RbNaO (space group P4/nmm, #129) was studied in MACE-MPA-0 (machine-learned potential) (remark: without LO-TO splitting), where its highest zone-center phonon frequency equals 427 cm⁻¹. LiCuH2 (space group P4/mmm, #123) was studied in r²SCAN, where its theoretical band gap equals 0.00 eV. InAl2GaS6 (space group R3, #146) was studied in HSE06@PBE, where its theoretical band gap equals 2.80 eV. Within SevenNet-0 (machine-learned potential), AlTaO4 (space group P2/c, #13) is found to have an energy relative to the P-4m2 structure of -234.3 meV/atom. NaMoSO (space group R3m, #160) (under biaxial strain of -1% in the (0001) plane) was studied in PET-OMAD-S (machine-learned potential), where its volume equals 13.2 Å³ per atom. Ga5P2As3 (space group R3m, #160) was studied in HSEsol, where its theoretical smallest direct gap equals 1.714 eV. Measurements on GaAs0.6P0.4 (alloy, F-43m) find a band gap of 1.91 eV (300 K). Within LDA, a sheet of Ge2S2TeSe (-0.8% biaxial strain in its plane) is found to have a mean distance to the nearest neighbour of 2.446 Å, a height between the outermost atoms of 3.298 Å, a shortest distance from Ge to its first shell of neighbours of 2.343 Å and a longest distance from Ge to its first shell of neighbours of 2.722 Å. Within SevenNet-l3i5 (machine-learned potential), CaPd2Si2 (space group I4/mmm, #139) is found to have a lowest optical phonon at the zone centre (negative if imaginary) of 105.9 cm⁻¹. SnCl4 (space group P2/c, #13) was studied in rVV10 (remark: doubtful), where its hole mass (harmonic mean over directions) equals 1.479 m_e. NaErS2 (space group R-3m) was studied in PBE, where its largest spin moment on one atom equals 2.717 μB. Within PET-OMat-S (machine-learned potential), LaMnZn2 (space group P4/mmm, #123) is found to have a volume of 19.8 Å³ per atom. Within PBEsol, BiLaO3 (space group R3c, #161) is found to have a volume of 16.6 Å³ per atom. Within SevenNet-l3i5 (machine-learned potential), HfVNiSi2 (space group I-4m2, #119) is found to have a lowest optical phonon at the zone centre (negative if imaginary) of 116.8 cm⁻¹. Within PBE+D3(BJ), SnPtS4 (space group P-3m1, #164) (under biaxial strain of +2% in the (0001) plane) is found to have a mean electron effective mass of 0.39 electron masses. SrPbTi2O6 (space group I-42m, #121) (under biaxial strain of +4.5% in the (001) plane) was studied in PBEsol, where its volume equals 12.7 Å³ per atom. BaSrFeBiSe6 (space group F-43m) (at 1.5 GPa) was studied in PBEsol, where its net magnetic moment equals 0.28 μB per atom.